Within PBEsol, LaYSe3 in Fdd2, no. 43 is found to have a mean atomic volume of 31 Å³ per atom. Within LDA, zinc-blende AlP in F-43m, no. 216 is found to have a mean atomic volume of 20 Å³ per atom. Within PET-MAD-S 1.6 (machine-learned potential), Mg3Te2S in Cc, no. 9 is found to have a mean atomic volume of 30 Å³ per atom. Zn6Te5S in Cm, no. 8 ((001) plane strained biaxially by +1%) was studied in HSE06+D3(BJ), where its mean atomic volume equals 26 Å³ per atom. Cd2Zn4SeS5 in P1, no. 1 ([001] axis strained uniaxially by +1%) was studied in SevenNet-l3i5+D3(BJ) (machine-learned potential), where its mean atomic volume equals 22 Å³ per atom. SrAl2S2Se2 in Cccm was studied in PBEsol, where its mean atomic volume equals 24 Å³ per atom. Within GFN1-xTB (tight binding), cubic diamond (C) is found to have a mean atomic volume of 6 Å³ per atom. In experiments on C (Fd-3m), the volume is 5.67 Å³/atom (diffraction). Within r2SCAN, MgYAg2 in P4/mmm, no. 123 is found to have a mean atomic volume of 21 Å³ per atom. Al5P2As2Sb in R3m, no. 160 was studied in PBEsol, where its mean atomic volume equals 23 Å³ per atom. Within PBEsol, AlB2-type HfB2 in P6/mmm, no. 191 ((10-10) plane strained biaxially by +0.75%) is found to have a mean atomic volume of 10 Å³ per atom. Measurements on unstrained HfB2 (P6/mmm) find a volume of 9.90 Å³/atom (diffraction). Sr2KTl3O4 in Cm, no. 8 was studied in rVV10, where its mean atomic volume equals 21 Å³ per atom. wurtzite ZnTe in P6_3mc, no. 186 ((10-10) plane strained biaxially by +0.75%) was studied in optB88-vdW, where its mean atomic volume equals 30 Å³ per atom. When unstrained ZnTe (P63mc) is measured, the volume is 27.59 Å³/atom (diffraction).